Computed values

compound; space group; theory; result; experiment
Zr3C2N; I4/mmm; DFT (r2SCAN); "mean Bader charge (Zr) 2.02 e; mean Bader charge (C) -2.08 e; mean Bader charge (N) -1.90 e"; -
In2AuMg4; I4/mmm, no. 139; DFT (r2SCAN); "field gradient Vzz (Mg) 1.22 ×10²¹ V/m²; field gradient's asymmetry (Mg) 0.92; quadrupole coupling size (Mg) 5.88 MHz; highest NQR line (Mg) 1.58 MHz; field gradient Vzz (In) -4.62 ×10²¹ V/m²; field gradient's asymmetry (In) 0.00"; -
Ta2TiP; Cmcm, no. 63; DFT (r2SCAN); "shear modulus 95.3 GPa; Young's modulus 246 GPa; Poisson ratio 0.29; density 11.3 g/cm³; hydrostatic bulk modulus 196 GPa; universal anisotropy index 0.27"; -
YCu5S4; Immm; r2SCAN with spin–orbit coupling; "valence spin splitting 0.00 meV; valence spin splitting coefficient α 0.00 eV Å; conduction spin splitting 0.00 meV; conduction spin splitting coefficient α 0.00 eV Å"; -
MgAg5S4; Immm, no. 71; DFT (r2SCAN); "interband ε2 (0.5 eV) 6.3; interband ε2 (0.75 eV) 6.4; interband ε2 (1 eV) 6.7; interband ε2 (1.25 eV) 1.8; interband ε2 (1.5 eV) 0.80; interband ε2 (2 eV) 1.7"; -
Al4Zn5Ag; C2/m, no. 12; DFT (r2SCAN); "field gradient Vzz (Ag) -3.26 ×10²¹ V/m²; field gradient's asymmetry (Ag) 0.85"; -
Li2U3O7(PO4)2; I41/amd; DFT (r2SCAN); "mean Bader charge (Li) 0.91 e; mean Bader charge (U) 3.11 e; mean Bader charge (P) 3.88 e; mean Bader charge (O) -1.26 e"; -
Ga2BaSb2; Pnma, no. 62; r2SCAN+rVV10; "hole mass (along b) 0.26 m_e; hole mass (along a) 0.55 m_e; hole mass (along c) 1.1 m_e"; -
CdGdRbS3; Cmcm, no. 63; r2SCAN+rVV10 shifted to the HSE06 gap; "refractive index at 589 nm (along a) 2.33; refractive index at 589 nm (along b) 2.21; refractive index at 589 nm (along c) 2.34"; -
SbAsTe3; Pnma, no. 62; r2SCAN+rVV10; "hole density of states mass 0.35 m_e; effective density of valence states at 300 K 5.3e+18 per cm³; distance to the next valence band 0.29 eV"; -
PuSb; P4/mmm, no. 123; r2SCAN+rVV10; "wavelength (dip in reflectance) 450 nm; reflectance (dip in reflectance) 34 %"; -
GaCu3BaS4; P3_221, no. 154; DFT (r2SCAN); "electron density of states mass 0.20 m_e; effective density of conduction states at 300 K 2.2e+18 per cm³; distance to the next conduction band 0.57 eV; hole mass 1.9 m_e; hole density of states mass 2.3 m_e; effective density of valence states at 300 K 8.8e+19 per cm³"; -
C15H12O2; P21; r2SCAN+rVV10; "nearest neighbours (C–H) 1.08 Å; nearest neighbours (C–O) 1.21 Å; nearest neighbours (C–C) 1.39 Å"; -
Mn2CaO4; I4_1/a, no. 88; r2SCAN+U; volume 12.2 Å³/atom; Mn2CaO4 (Pbcm): volume 10.82 Å³/atom (20 K, diffraction)
SnRu5Ti4; P4/mmm, no. 123; DFT (r2SCAN); "states at the Fermi level per eV per atom of its element (Ti 3d) 0.19; states at the Fermi level per eV per atom of its element (Ru 4d) 0.085; states at the Fermi level per eV per atom of its element (Sn 5s) 0.005; states at the Fermi level per eV per atom of its element (Sn 5p) 0.034"; -
Ag2RuV; P4/nmm, no. 129; DFT (r2SCAN); formation energy -0.07 eV/atom; -
VZrO4; I4_1md, no. 109; r2SCAN+U; mean spins with what they induce (V) 1 μB; -
Au3Sn2Bi2; C2/m; r2SCAN+rVV10; "colour CIELAB (L*) 86; colour CIELAB (a*) -1; colour CIELAB (b*) -1; colour CIELAB (C*) 1"; -
VIn3O7; Cmcm, no. 63; DFT (r2SCAN); mean electron effective mass 1.50 m_e; -
C12H8CaN2O6; P2_1/c, no. 14; r2SCAN+rVV10; "electrons per atom (filled shells, H 1s) 0.7; band centre from the valence band top (filled shells, H 1s) -6.22 eV"; -
In2SrI4; C2/m, no. 12; r2SCAN+rVV10; "nearest neighbours (In–In) 3.21 Å; nearest neighbours (Sr–I) 3.23 Å"; -
CaGa6Te10; C2; r2SCAN+rVV10; "nearest neighbours (Ga–Te) 2.56 Å; nearest neighbours (Ca–Te) 3.20 Å"; -
Ni2Y2Si; C2/c, no. 15; DFT (r2SCAN); "interband ε2 (3 eV) 11; interband ε2 (5 eV) 7.0"; -
MnCe2Na3Se6; C2/m, no. 12; r2SCAN+rVV10; states at the Fermi level 0.93 per eV per atom; -